Computed values

crystal  space group  system  theory  remark  result  observed
CdHg3Se5Zn  Imm2  under 8 GPa pressure  B3PW91  -  calculated energy gap 1.01 eV  -
PbS3SeSn3  Amm2  -  DFT-r2SCAN  doubtful: the cell and its end members may not have kept one structure  formation energy referenced to the Cmmm phases of PbSn3Se4 and PbSn3S4 -2.514 meV atom⁻¹  -
ordered Ga0.4Al0.6Sb  R3m  -  DFT-HSE06  -  calculated energy gap 1.27 eV  -
GaH12NSi3  R3m  -  vdW-DF2  doubtful  hole eff. mass (directional harmonic avg.) 3.709 m_0  -
ZnTaVO6  P1  -  DFT-HSE06  -  calculated energy gap 4.14 eV  -
ordered In0.5Al0.5N  R-3m  (0001) plane strained biaxially by +3.6%  DFT-PBEsol  -  strain energy E_s 38.41 meV atom⁻¹; average in-plane stress (σ_xx + σ_yy)/2 (tensile > 0) 15.72 GPa  -
Bi2Se2Te  Immm  -  rev-vdW-DF2  -  average volume per atom 33.5 Å³/atom  Bi2Se2Te (R-3m): volume = 29.43 Å³/atom (diffraction)
ordered TaMo0.5W2.5  P-4m2  -  DFT-PBEsol  -  average volume per atom 16.0 Å³/atom  -
PRbS2  Cc  -  DFT-HSE06  -  average bond length from P to its 3 closest atoms 2.139 angstrom  -
Au2S4W  I-42m  -  DFT-r2SCAN  -  m_e* 0.46 m_0  -
ordered Hg0.4Zn0.6S  R3m  +2% uniaxial strain parallel to [11-20]  DFT (LDA)  -  strain energy E_s 1.730 meV atom⁻¹; longitudinal stress in uniaxial tension (+) or compression (−) 1.313 GPa  -
As3Ga6P2Sb  P-4m2  -  GFN1-xTB (tight binding)  -  average volume per atom 24.3 Å³/atom  -
AlPtSi  P4/nmm  -  MS2  -  calculated energy gap 0.00 eV  -
Ba4SbBr5  Immm  -  EV93  -  hole eff. mass (directional harmonic avg.) 0.800 m_0  -
MoO4Zn  I41/a  under 12 GPa pressure  DFT-HSE06  -  calculated lowest direct band-gap energy E_dir 3.158 eV  MoO4Zn (P2/c): optical gap = 3.17 eV (at an unstated temperature, by optical absorption, on a powder of microcrystals)
Bi2TaNbO8  P2  -  DFT-r2SCAN  -  heat of formation -2.34 eV/atom  -